First-principles data

NaCuB2Te4 in No. 97, under 4 GPa pressure; PET-MAD-S 1.6 (machine-learned potential); atomic volume 21 Å³ per atom
YZnPO in No. 166, -1.6% equibiaxial strain in (10-10); PBEsol; energy relative to the unstrained structure 5.758 meV per atom; direction-averaged in-plane stress σip (positive for tension) -3.580 GPa
Hf2ZrCN2 in No. 139; revPBE; electronic density of states near the Fermi level (within about 0.2 eV) 0.252 states/eV per atom
Pb6HgZnSe8 in No. 10, +2.4% (001) biaxial strain, out-of-plane dimension fixed; PBE; hole effective mass (harmonic mean over directions) 0.342 m_0; energy relative to the unstrained structure 6.365 meV per atom; direction-averaged in-plane stress σip (positive for tension) 1.399 GPa
HfWN2 in No. 187; PBEsol; cell parameter a 2.941 angstrom; unit-cell parameter c 5.669 angstrom; mass per unit volume 15.26 g/cc; average distance from each atom to its closest neighbor 2.175 angstrom
tetragonal perovskite BaTiO3, +2.4% (100) biaxial strain, out-of-plane dimension fixed; r2SCAN+D3(BJ); energy relative to the unstrained structure 13.07 meV per atom; direction-averaged in-plane stress σip (positive for tension) 6.328 GPa
Cd6S3Se2Te in No. 157, +3% uniaxial deformation along [1-100]; PBE0@PBE; calculated electronic band gap 1.9 eV
Co2Al13Cd in Amm2; PBE; electronic density of states near the Fermi level (within about 0.4 eV) 0.423 states/eV per atom
Cu2ZnSnO4 in P-3m1; PBEsol; cell parameter a 3.248 angstrom; unit-cell parameter c 11.44 angstrom; mass per unit volume 5.964 g/cc; average distance from each atom to its closest neighbor 1.885 angstrom
Na2Mn3VO8 in No. 166, under 8 GPa pressure; LDA; electronic density of states near the Fermi level (within about 0.4 eV) 0.542 states/eV per atom; spin polarization around the Fermi energy -7.78 %; maximum site-projected spin moment 2.504 μB
W2Mo2Se3Te5 in No. 156, -1% uniaxial deformation along [0001]; rev-vdW-DF2; cell parameter a 3.447 angstrom; unit-cell parameter c 27.14 angstrom; mass per unit volume 8.529 g/cc; average distance from each atom to its closest neighbor 2.657 angstrom; minimum distance from Mo to its nearest neighbors 2.561 angstrom; d_max from Mo to its first coordination shell 2.724 angstrom
Mn2Au3Ni3 in No. 115; LDA; atomic volume 13 Å³ per atom
8H-SiC in No. 186, -0.8% equibiaxial strain in (10-10); PBEsol; energy relative to the unstrained structure 2.422 meV per atom; direction-averaged in-plane stress σip (positive for tension) -4.500 GPa
CdZnTe2 in No. 160; PBE; cell parameter a 4.519 angstrom; unit-cell parameter c 22.27 angstrom; mass per unit volume 5.478 g/cc; average distance from each atom to its closest neighbor 2.726 angstrom; minimum distance from Zn to its nearest neighbors 2.674 angstrom; d_max from Zn to its first coordination shell 2.734 angstrom
HfZr2N3 in No. 139; PW91 (remark: doubtful: it includes the strain energy of another functional's geometry); heat of formation -1.8 eV atom⁻¹
K2TaNbO6 in No. 99; revPBE; me* 0.43 m_0
SrSc2NbO6 in R32, at 1.5 GPa; PBEsol; density of states at the Fermi level 0.586 states/eV per atom
K2ZrWO6 in No. 123, under 3 GPa pressure; PBEsol; electronic density of states near the Fermi level (within about 0.2 eV) 0.099 states/eV per atom
SiSb in No. 194; PBE (remark: doubtful); electronic density of states near the Fermi level (within about 0.2 eV) 0.154 states/eV per atom; avg. Fermi velocity vF 5.956 10⁵ m/s
Ti3SSe5 in No. 156; HSEsol; calculated electronic band gap 0.0 eV
YSc2In2N5 in No. 44, +2% (001) biaxial strain, out-of-plane dimension fixed; MACE-MPA-0 (machine-learned potential); energy relative to the unstrained structure 13.31 meV per atom; direction-averaged in-plane stress σip (positive for tension) 7.901 GPa
sylvanite (AuAgTe4), +1.5% uniaxial deformation along [010]; r²SCAN (remark: without LO-TO splitting); ω_max(Γ) 170 1/cm; vs experiment: unstrained AuAgTe4 (P2/c): highest zone-centre phonon 158 cm⁻¹ (300 K, polarized Raman)
In4TeSe2S in No. 156; LDA; heat of formation -0.4 eV atom⁻¹
MoSnSi in P3212; r2SCAN+D3(BJ); lowest q = 0 optical phonon frequency ν_opt (minus sign if imaginary) 113.6 1/cm